At the r²SCAN+U level, Ti₂RuO₆ [P4₂/mnm] shows a volume of 10.6 Å³ per atom.
At the r²SCAN+rVV10 level, CsBa₃Cu₃P₃ [R3m] shows a volume of 28.2 Å³ per atom.
At the HSE06 level, ZnSO₄ [Pna2₁] shows a volume of 12.1 Å³ per atom. As measured, ZnSO4 (Pnma) has a volume of 11.55 Å³/atom (diffraction).
At the r2SCAN level, the InZrF₇ (100) surface [P2₁/c] shows a surface energy of 0.49 J/m².
According to HSE06, Ag2BiBrF4 [C2/m] has an energy of formation of -1.62 eV per atom.
At the r²SCAN+rVV10 level, the RbTl₃Cl₂F₂ (011̄8) surface [R3̄m] shows an ionization potential of 5.33 eV.
At the r2SCAN level, the (001) surface of Rh3GaAs2 [P21/m] (remark: on the second side of (001), next to Rh) shows a barrier to splitting gaseous CH4 in r2SCAN of 0.70 eV, a barrier to splitting adsorbed CH4 in r2SCAN of 0.77 eV, a transition-state energy for splitting CH4 in r2SCAN of 0.70 eV and an energy of CH4's fragments side by side in r2SCAN of 0.44 eV.
At the r2SCAN level, the (001) surface of Y3CBi [Cmmm] shows a surface energy of 0.88 J/m².
According to r²SCAN, with faces that a learned potential relaxed and DFT didn't, Na₂CdGeO₄ [I4̄2m] (face: (0 0 1)) has a formation energy of a 5 nm particle, from slabs that a learned potential relaxed and DFT didn't of -1.635 eV per atom.
At the r²SCAN+rVV10 level, Cs₂CuTaSe₄ [P2/c] shows a volume of 32.1 Å³ per atom.
According to r²SCAN+rVV10, the K₂PdHg₂ (111) surface [Cmce] has a surface energy of 0.44 J/m².
According to derived from HSE06, and from the study of self-trapping (r²SCAN, with the carrier's self-interaction removed), with any spin-orbit correction, RbNaLiTlF₆ [P2₁] has a computed band gap, with any spin-orbit shift, less the depth of the self-trapped electron's level of 1.86 eV.
At the r2SCAN level, SrNdGaO4 [Pna21] (remark: or more) shows a hole mass in the heaviest direction of 50 mₑ.
According to r2SCAN, ZrNb₃C₄ [R3̄m] has an energy of formation of -0.74 eV per atom.
According to r2SCAN, SrNdON [P4/nmm] (face: (0 0 1)) has a share of the equilibrium shape on {001} of 33 %.
According to r2SCAN, the Be₃WN₄ (110) surface [I4̄2m] has an ionization potential of 6.87 eV.
According to rev-vdW-DF2, Sr₄Sm₄Ga₃AlO₁₆ [P1̄] has a volume of 12.9 Å³ per atom.
At the r2SCAN level, NaLiBa₂B₁₂Se₂ [C222₁] shows an energy of formation of -0.65 eV per atom.
At the RPBE level, the Ni₂SnSb (112̄2) surface [P6̄m2] shows an adsorption energy of H by RPBE of 0.03 eV.
According to HSE06, ZnMoTeO6 [P21212] has a computed least direct gap of 4.29 eV.
At the HSE06 level, Zn₂PCl [Pna2₁] shows a computed band gap of 2.99 eV.
At the r2SCAN level, a neutral vacancy on the S sublattice (V_S) in NiCo₂S₄ [Fd3̄m] shows a change of the net moment by a vacancy of 0.00 μB.
At the r²SCAN+rVV10 level, the CaBeI₄ (102̄) surface [P2₁/c] shows a surface energy of 0.20 J/m².
At the r2SCAN level, SrSn3O4 [P-62c] shows a shear modulus of 23 GPa and a Young's modulus of 59 GPa.
According to DD-r²SCANH with spin-orbit coupling, Zn₃Se₂S [Imm2] has an excess of the least direct gap over the band gap by DD-r2SCANH of 0.00 eV.
According to r2SCAN, CaY₄N₄ [R3m] has a volume of 17.1 Å³ per atom.
According to r²SCAN+rVV10, the SnGe₈ (101̄0) surface [P3̄] has a surface energy of 1.23 J/m².
At the r2SCAN level, V₂Pt₂C [P3̄m1] (NM calculation) shows a volume of 12.4 Å³ per atom.
At the r2SCAN level, LiZn₇Mo₈O₃₂ [C2] shows a density of 5.54 g/cm³, an energy above competing phases of 27 meV/atom, a cohesive energy of 5.04 eV/atom and a states at Fermi level of 0.27 per eV per atom.
At the r2SCAN level, the Pt₈GeB₃ (202̄1) surface [P3̄m1] shows a work function of 5.29 eV.
According to r2SCAN, GaPaSe₄ [C2/m] has a volume of 30.6 Å³ per atom.
At the r2SCAN level, CdTa27WSi8N40 [R3m] shows a volume of 11.0 Å³ per atom.